CN2O2Y2 (space group #194) by rMGGAC -> calculated band gap 4.68 eV
Ga3SbTe2 (space group #164) by r²SCAN -> calculated band gap 0.00 eV
La2Pd2SnAs (space group P-6m2), at 2 GPa by vdW-DF-cx -> calculated band gap 0.00 eV
Cd2Hg2Se3Te (space group #6), (100) in-plane biaxial strain of +1.5%, no out-of-plane cell relaxation by HSE06 -> calculated band gap 0.28 eV
ScGe (scandium monogermanide) (space group #11) by HSE12 -> calculated band gap 0.00 eV
Al4GaSb5 (space group #119) by PBEsol -> calculated band gap 0.85 eV; vs measured: Al0.8Ga0.2Sb (alloy, F-43m): band gap 1.49 eV (300 K, cast ingot, p-type 8.6e17 to 2.8e18 cm-3, optical)
TiP2O6F2 (space group P-3m1), +0.75% biaxial strain in the (0001) plane by DD-RSH-CAM -> calculated band gap 6.63 eV
chalcopyrite copper aluminum telluride, pressurized to 1.5 GPa by HSE06 -> calculated band gap 2.21 eV; vs measured: CuAlTe2 (I-42d) at ambient pressure: band gap 2.06 eV